Calculated properties

According to the RPA on formation and cohesion (on r2SCAN's orbitals), rhombohedral TiTa$_{2}$VCr$_{5}$ (R$\bar{3}$m, #166) (remark: from hcp Ti) has a random-phase-approximation (RPA) formation energy of -0.13 eV per atom. According to the RPA on formation and cohesion (on r2SCAN's orbitals), trigonal Al$_{2}$WO$_{6}$ (P$\bar{3}$1m, #162) has a random-phase-approximation (RPA) formation energy of -2.80 eV per atom and an atomisation energy per atom within the random phase approximation (RPA) of 6.09 eV per atom. When BaO (Fm-3m) is measured, the formation enthalpy is -558.1 kJ/mol (cubic, 293 K) and the cohesive energy is 5.04 eV per atom (with the zero-point motion left in, extrapolated to 0 K, from enthalpies of formation and atomisation). According to the RPA on formation and cohesion (on r2SCAN's orbitals), rock-salt BaO has a random-phase-approximation (RPA) formation energy of -2.81 eV per atom and an atomisation energy per atom within the random phase approximation (RPA) of 4.93 eV per atom. At the the RPA on formation and cohesion (on r2SCAN's orbitals) level, ScNi2Al2Si (Cmcm) shows a random-phase-approximation (RPA) formation energy of -0.61 eV per atom and an atomisation energy per atom within the random phase approximation (RPA) of 4.50 eV per atom. According to the RPA on formation and cohesion (on r2SCAN's orbitals), rhombohedral Mg$_{3}$TeO$_{6}$ (R$\bar{3}$, #148) has a random-phase-approximation (RPA) formation energy of -2.42 eV per atom and an atomisation energy per atom within the random phase approximation (RPA) of 4.52 eV per atom. At the the RPA on formation and cohesion (on r2SCAN's orbitals) level, monoclinic SnS$_{3}$ (P2$_{1}$/m, #11) (remark: from white Sn) shows a random-phase-approximation (RPA) formation energy of -0.37 eV per atom. In the lab, YZn2 (Imma) shows a formation enthalpy of -0.4968 eV/atom (powder, 298 K, zinc vapour pressure by dew point). According to the RPA on formation and cohesion (on r2SCAN's orbitals), orthorhombic YZn$_{2}$ (Imma, #74) has a random-phase-approximation (RPA) formation energy of -0.42 eV per atom and an atomisation energy per atom within the random phase approximation (RPA) of 2.59 eV per atom. According to the RPA on formation and cohesion (on r2SCAN's orbitals), hexagonal KCuTe (P6$_{3}$/mmc, #194) has a random-phase-approximation (RPA) formation energy of -0.75 eV per atom. According to the RPA on formation and cohesion (on r2SCAN's orbitals), tetragonal AgHg$_{2}$GaS$_{4}$ (I$\bar{4}$, #82) has a random-phase-approximation (RPA) formation energy of -0.41 eV per atom and an atomisation energy per atom within the random phase approximation (RPA) of 2.56 eV per atom. According to the RPA on formation and cohesion (on r2SCAN's orbitals), rhombohedral K$_{2}$Pd$_{3}$Ge (R$\bar{3}$m, #166) has a random-phase-approximation (RPA) formation energy of -0.22 eV per atom. At the the RPA on formation and cohesion (on r2SCAN's orbitals) level, tetragonal IrB (I4$_{1}$md, #109) shows a random-phase-approximation (RPA) formation energy of -0.17 eV per atom and an atomisation energy per atom within the random phase approximation (RPA) of 6.59 eV per atom. Measurements on CaSiF6 (tetragonal) find a formation enthalpy of -2824 kJ/mol, or -3.659 eV/atom (298.15 K). According to the RPA on formation and cohesion (on r2SCAN's orbitals), rhombohedral calcium fluosilicate (R-3) has a random-phase-approximation (RPA) formation energy of -3.71 eV per atom and an atomisation energy per atom within the random phase approximation (RPA) of 5.01 eV per atom. According to the RPA on formation and cohesion (on r2SCAN's orbitals), tetragonal BaNiC$_{2}$ (P4/mmm, #123) has a random-phase-approximation (RPA) formation energy of -0.09 eV per atom and an atomisation energy per atom within the random phase approximation (RPA) of 5.15 eV per atom. Measurements on B4C (R-3m) find a formation enthalpy of -71.55 kJ/mol (298 K). Measurements on B4C (rhombohedral, R-3m) find a cohesive energy of 6.36 eV per atom (atomization energy from thermochemical data at 298 K). At the the RPA on formation and cohesion (on r2SCAN's orbitals) level, monoclinic B$_{4}$C (Cm, #8) shows a random-phase-approximation (RPA) formation energy of -0.14 eV per atom and an atomisation energy per atom within the random phase approximation (RPA) of 6.04 eV per atom. According to the RPA on formation and cohesion (on r2SCAN's orbitals), trigonal InAl$_{3}$S$_{6}$ (P3$_{1}$, #144) (remark: from fcc In) has a random-phase-approximation (RPA) formation energy of -1.18 eV per atom. At the the RPA on formation and cohesion (on r2SCAN's orbitals) level, orthorhombic BaIn$_{2}$ (Imma, #74) (remark: from fcc In) shows a random-phase-approximation (RPA) formation energy of -0.57 eV per atom. According to the RPA on formation and cohesion (on r2SCAN's orbitals), monoclinic GaAlS$_{3}$ (Cc, #9) has a random-phase-approximation (RPA) formation energy of -1.09 eV per atom and an atomisation energy per atom within the random phase approximation (RPA) of 3.92 eV per atom. At the the RPA on formation and cohesion (on r2SCAN's orbitals) level, orthorhombic SrZrNSF (Pmmn, #59) (remark: from hcp Zr) shows a random-phase-approximation (RPA) formation energy of -2.65 eV per atom. According to the RPA on formation and cohesion (on r2SCAN's orbitals), antifluorite Ca$_{2}$Ge has a random-phase-approximation (RPA) formation energy of -0.65 eV per atom and an atomisation energy per atom within the random phase approximation (RPA) of 2.98 eV per atom. According to the RPA on formation and cohesion (on r2SCAN's orbitals), hexagonal Sc$_{2}$Sn (P$\bar{6}$2m, #189) (remark: from white Sn) has a random-phase-approximation (RPA) formation energy of -0.53 eV per atom. According to the RPA on formation and cohesion (on r2SCAN's orbitals), tetragonal CuSiP$_{2}$ (I$\bar{4}$2d, #122) has a random-phase-approximation (RPA) formation energy of -0.10 eV per atom and an atomisation energy per atom within the random phase approximation (RPA) of 3.70 eV per atom. According to the RPA on formation and cohesion (on r2SCAN's orbitals), TiTaO3F3 (R3) (remark: from hcp Ti) has a random-phase-approximation (RPA) formation energy of -3.24 eV per atom. According to the RPA on formation and cohesion (on r2SCAN's orbitals), tetragonal CaY$_{2}$O$_{4}$ (I$\bar{4}$2d, #122) has a random-phase-approximation (RPA) formation energy of -3.62 eV per atom and an atomisation energy per atom within the random phase approximation (RPA) of 6.46 eV per atom. According to the RPA on formation and cohesion (on r2SCAN's orbitals), AlTiTaO6 (P321) (remark: from hcp Ti) has a random-phase-approximation (RPA) formation energy of -3.19 eV per atom.